Simulation summary

Compound, Symmetry, System, expt., Theory, Remark, Result
germanium(IV) oxide, "C2/m, #12", -, GeO2 (P42/mnm): electronic permittivity = 4.4 (along c); GeO2 (amorphous): refractive index = 1.607 (at 589 nm), PBEsol, -, one-third of the trace of the high-frequency dielectric tensor 4.215; mean long-wavelength refractive index 2.053
Ta3Sn, "Pm-3n, #223", -, -, mBEEF, -, E_f -0.1 eV per atom
ZnBiO2I, "I4mm, #107", -, -, r2SCAN+D4, -, mh* (harmonic average over directions) 0.703 m_e
NaKTl2Br4, "Cmmm, #65", -, -, MACE-MPA-0 (machine-learned potential), -, K0 18 GPa
SnSeS4, "P2/m, #10", -, -, r2SCAN+rVV10, -, V/N 22 Å³/atom
InB4P5, "R3m, #160", -, -, LDA, -, V/N 14 Å³/atom
Sn5SeTe4, "R-3m, #166", -, -, HSE06, doubtful: the gap is so narrow that the bands may be crossed or inverted, calculated Eg 0.1 eV
Na2LiAg3C6, "R32, #155", uniaxially strained by +2.25% along [11-20], -, r2SCAN, -, elastic strain energy 0.402 meV per atom; uniaxial stress σ (positive in tension) 0.307 GPa